Q: What does r²SCAN give for intermetallic VPd<sub>2</sub> (#71) (-2.4% strain applied along the [001] axis)?
A: The unit-cell edge length a is 2.714 Å, the b is 3.839 Å, the c lattice constant is 8.064 Å, the calculated density is 10.43 g/cm^3, the mean nearest-neighbour (NN) spacing is 2.667 Å and the shortest V–X distance (X in the first shell) is 2.699 Å.
Measurements on VPd2 (Immm) find a = 2.75, b = 3.751, c = 8.25 Å (diffraction, on the paper's own axes).

Q: What does r²SCAN+rVV10 give for γ-GeTe (ε<sub>biax</sub> = +2% in the (001) plane)?
A: The unit-cell edge length a is 12.28 Å, the b is 4.265 Å, the c lattice constant is 4.263 Å, the calculated density is 5.956 g/cm^3, the mean nearest-neighbour (NN) spacing is 2.805 Å and the shortest Te–X distance (X in the first shell) is 2.805 Å.
Measurements on unstrained GeTe (R3m) find a density of 6.2 g/cm³.

Q: What does GGA-PBEsol give for Mg2ScPd2 (C2/m) (-0.8% uniaxial strain along [001])?
A: The unit-cell edge length a is 7.818 Å, the b is 4.570 Å, the c lattice constant is 5.440 Å, the calculated density is 5.901 g/cm^3, the mean nearest-neighbour (NN) spacing is 2.733 Å and the shortest Mg–X distance (X in the first shell) is 2.718 Å.

Q: What does r²SCAN give for intermetallic Pt<sub>5</sub>Au (#123) (ε<sub>biax</sub> = +1.2% in the (001) plane)?
A: The unit-cell edge length a is 2.826 Å, the c lattice constant is 11.81 Å, the calculated density is 20.63 g/cm^3, the mean nearest-neighbour (NN) spacing is 2.781 Å, the shortest Pt–X distance (X in the first shell) is 2.768 Å and the first-shell Pt bond distance (max.) is 2.873 Å.

Q: What does r²SCAN give for the calcium scandium hafnium oxide CaSc<sub>2</sub>HfO<sub>6</sub> (#148)?
A: The unit-cell edge length a is 5.443 Å, the c lattice constant is 16.33 Å, the calculated density is 4.810 g/cm^3 and the mean nearest-neighbour (NN) spacing is 2.090 Å.

Q: What does r²SCAN give for D019 WCo<sub>3</sub> (#194) (ε<sub>biax</sub> = -1% in the (0001) plane)?
A: The unit-cell edge length a is 5.002 Å, the c lattice constant is 4.133 Å, the calculated density is 13.37 g/cm^3, the mean nearest-neighbour (NN) spacing is 2.457 Å, the shortest W–X distance (X in the first shell) is 2.501 Å and the first-shell W bond distance (max.) is 2.540 Å.
Experiment gives unstrained WCo3 (Ni3Sn type (D0_19), P63/mmc) a = 5.13, c = 4.13 Å (X-ray diffraction).

Task: estimate the r²SCAN result for BrIOSr$_{2}$ (Ima2, no. 46) (biaxial ε$_{∥}$ = +0.75%, (100) plane).
Answer: unit-cell edge length a 6.343 Å, b 12.60 Å, c lattice constant 7.649 Å, calculated density 4.325 g/cm^3, mean nearest-neighbour (NN) spacing 2.730 Å and shortest Br–X distance (X in the first shell) 3.167 Å

Q: What does r²SCAN give for intermetallic MgAu<sub>2</sub>Al (#8)?
A: The unit-cell edge length a is 9.292 Å, the b is 3.358 Å, the c lattice constant is 4.491 Å, the calculated density is 10.88 g/cm^3, the mean nearest-neighbour (NN) spacing is 2.675 Å and the conventional unit-cell parameter β is 104.1 °.

Task: estimate the r²SCAN result for LaCuGa (C2/m).
Answer: unit-cell edge length a 10.39 Å, b 4.494 Å, c lattice constant 7.565 Å, calculated density 6.992 g/cm^3, mean nearest-neighbour (NN) spacing 2.723 Å and conventional unit-cell parameter β 132.9 °

Q: What does r²SCAN give for intermetallic Mg<sub>2</sub>NbAu<sub>3</sub> (#123)?
A: The unit-cell edge length a is 3.045 Å, the c lattice constant is 11.26 Å, the calculated density is 11.66 g/cm^3, the mean nearest-neighbour (NN) spacing is 2.846 Å and the average distance d<sub>avg</sub> from Au to the 12 nearest atoms is 2.919 Å.

Q: What does r²SCAN give for Cu2SnSTeSe (P2_1, monoclinic)?
A: The unit-cell edge length a is 6.989 Å, the b is 6.703 Å, the c lattice constant is 7.012 Å, the calculated density is 5.624 g/cm^3, the mean nearest-neighbour (NN) spacing is 2.392 Å and the conventional unit-cell parameter β is 119.4 °.

Q: What does GGA-PBEsol give for the potassium lithium fluoride KLi<sub>2</sub>F<sub>3</sub> (#71)?
A: The unit-cell edge length a is 3.446 Å, the b is 4.022 Å, the c lattice constant is 9.908 Å, the calculated density is 2.659 g/cm^3 and the mean nearest-neighbour (NN) spacing is 2.034 Å.

Q: What does r²SCAN give for the cesium magnesium zinc arsenide CsMgZn<sub>3</sub>As<sub>3</sub> (#25)?
A: The unit-cell edge length a is 4.197 Å, the b is 4.283 Å, the c lattice constant is 10.73 Å, the calculated density is 4.976 g/cm^3 and the mean nearest-neighbour (NN) spacing is 2.688 Å.

Q: What does r²SCAN give for NbSiP (#129)?
A: The unit-cell edge length a is 3.428 Å, the c lattice constant is 7.755 Å, the calculated density is 5.537 g/cm^3, the mean nearest-neighbour (NN) spacing is 2.553 Å, the shortest P–X distance (X in the first shell) is 2.617 Å and the first-shell P bond distance (max.) is 2.953 Å.

Task: estimate the r²SCAN+D3(BJ) result for the zinc cadmium aluminum chloride ZnCdAl<sub>2</sub>Cl<sub>8</sub> (#1).
Answer: unit-cell edge length a 6.404 Å, b 6.414 Å, c lattice constant 9.079 Å, calculated density 2.726 g/cm^3 and mean nearest-neighbour (NN) spacing 2.195 Å

Q: What does r²SCAN give for the cadmium mercury zinc selenide Cd<sub>2</sub>Hg<sub>2</sub>ZnSe<sub>5</sub> (#160) (ε<sub>biax</sub> = -1.2% in the (10-10) plane)?
A: The unit-cell edge length a is 4.310 Å, the c lattice constant is 52.06 Å, the calculated density is 6.545 g/cm^3, the mean nearest-neighbour (NN) spacing is 2.588 Å, the shortest Hg–X distance (X in the first shell) is 2.640 Å and the first-shell Hg bond distance (max.) is 2.651 Å.

Q: What does HSE give for monoclinic HfMo<sub>2</sub>O<sub>8</sub> (#15) (ε<sub>biax</sub> = +1% in the (001) plane)?
A: The unit-cell edge length a is 11.45 Å, the b is 8.094 Å, the c lattice constant is 7.456 Å, the calculated density is 5.713 g/cm^3, the mean nearest-neighbour (NN) spacing is 1.817 Å and the shortest Hf–X distance (X in the first shell) is 2.134 Å.
When HfMo2O8 (C2/c) is measured, a = 11.414, b = 7.91, c = 7.439 Å (powder X-ray diffraction, on the paper's own axes).

Task: estimate the r²SCAN result for LaRu<sub>2</sub>GeP (#107).
Answer: unit-cell edge length a 4.178 Å, c lattice constant 10.27 Å, calculated density 8.236 g/cm^3 and mean nearest-neighbour (NN) spacing 2.531 Å

Q: What does r²SCAN give for A15 V<sub>3</sub>Ir (#223)?
A: The unit-cell edge length a is 4.756 Å, the calculated density is 10.65 g/cm^3, the mean nearest-neighbour (NN) spacing is 2.448 Å, the shortest V–X distance (X in the first shell) is 2.378 Å and the first-shell V bond distance (max.) is 2.912 Å.
When it is measured, a = 4.786 Å (Cr3Si type).

Q: What does r²SCAN give for the magnesium hafnium oxide MgHfO<sub>3</sub> (#148)?
A: The unit-cell edge length a is 5.303 Å, the c lattice constant is 14.12 Å, the calculated density is 7.266 g/cm^3 and the mean nearest-neighbour (NN) spacing is 2.033 Å.

Q: What does r²SCAN give for the barium selenide BaSe<sub>3</sub> (#12)?
A: The unit-cell edge length a is 10.51 Å, the b is 5.093 Å, the c lattice constant is 4.501 Å, the calculated density is 5.258 g/cm^3, the mean nearest-neighbour (NN) spacing is 2.828 Å and the conventional unit-cell parameter β is 101.0 °.
In experiments on BaSe3 (BaS3 type, P-421m), the density is 5.52 g/cm³ (X-ray powder diffraction).

Task: estimate the r²SCAN result for SnB<sub>2</sub>TiO<sub>6</sub> (#148).
Answer: unit-cell edge length a 4.898 Å, c lattice constant 16.07 Å, calculated density 4.241 g/cm^3, mean nearest-neighbour (NN) spacing 1.548 Å, shortest B–X distance (X in the first shell) 1.374 Å and first-shell B bond distance (max.) 1.374 Å

Q: What does r²SCAN give for intermetallic BaYAg<sub>2</sub> (#123)?
A: The unit-cell edge length a is 3.797 Å, the c lattice constant is 7.842 Å, the calculated density is 6.492 g/cm^3, the mean nearest-neighbour (NN) spacing is 3.200 Å and the average distance d<sub>avg</sub> from Ag to the 5 nearest atoms is 3.083 Å.

Task: estimate the r²SCAN result for the tin germanide SnGe<sub>2</sub> (#44).
Answer: unit-cell edge length a 4.225 Å, b 12.68 Å, c lattice constant 5.985 Å, calculated density 5.469 g/cm^3 and mean nearest-neighbour (NN) spacing 2.528 Å

Q: What does HSE give for Al<sub>3</sub>NP<sub>2</sub> (#156) (at 20 GPa)?
A: The unit-cell edge length a is 3.412 Å, the c lattice constant is 8.672 Å, the calculated density is 2.980 g/cm^3, the mean nearest-neighbour (NN) spacing is 2.043 Å, the shortest P–X distance (X in the first shell) is 2.188 Å and the first-shell P bond distance (max.) is 2.237 Å.

Q: What does r²SCAN give for SrCaO2 (P4/mmm)?
A: The unit-cell edge length a is 3.542 Å, the c lattice constant is 5.004 Å, the calculated density is 4.224 g/cm^3, the mean nearest-neighbour (NN) spacing is 2.502 Å, the shortest O–X distance (X in the first shell) is 2.502 Å and the first-shell O bond distance (max.) is 2.504 Å.

Task: estimate the GGA-PBEsol result for the cesium chloride CsCl<sub>2</sub> (#12) (remark: doubtful).
Answer: unit-cell edge length a 6.658 Å and b 6.657 Å

Q: What does r²SCAN give for intermetallic V<sub>2</sub>Al (#63) (at 6 GPa)?
A: The unit-cell edge length a is 4.208 Å, the b is 9.262 Å, the c lattice constant is 4.118 Å, the calculated density is 5.333 g/cm^3, the mean nearest-neighbour (NN) spacing is 2.530 Å and the shortest V–X distance (X in the first shell) is 2.512 Å.

Task: estimate the r²SCAN result for the barium tungsten sulfide BaWS<sub>4</sub> (#88).
Answer: unit-cell edge length a 6.519 Å, c lattice constant 16.30 Å, calculated density 4.310 g/cm^3, mean nearest-neighbour (NN) spacing 2.369 Å and average distance d<sub>avg</sub> from Ba to the 8 nearest atoms 3.291 Å

Q: What does HSE give for chalcopyrite AgInTe<sub>2</sub> (+0.75% strain applied along the [110] axis)?
A: The unit-cell edge length a is 6.558 Å, the c lattice constant is 12.76 Å, the calculated density is 5.784 g/cm^3, the mean nearest-neighbour (NN) spacing is 2.813 Å, the shortest Ag–X distance (X in the first shell) is 2.813 Å and the first-shell Ag bond distance (max.) is 2.817 Å.
In the lab, unstrained AgInTe2 (chalcopyrite, I-42d) shows a = 6.42, c = 12.59 Å (298 K) and a density of 6.12 g/cm³ (X-ray).

Task: estimate the r²SCAN result for LiGeNO (#59).
Answer: unit-cell edge length a 2.874 Å, b 4.020 Å, c lattice constant 5.996 Å, calculated density 5.255 g/cm^3 and mean nearest-neighbour (NN) spacing 1.975 Å

Q: What does r²SCAN give for YSc5WO12 (P1)?
A: The unit-cell edge length a is 6.060 Å, the b is 6.154 Å, the c lattice constant is 6.220 Å, the calculated density is 5.148 g/cm^3, the mean nearest-neighbour (NN) spacing is 2.005 Å and the shortest O–X distance (X in the first shell) is 1.902 Å.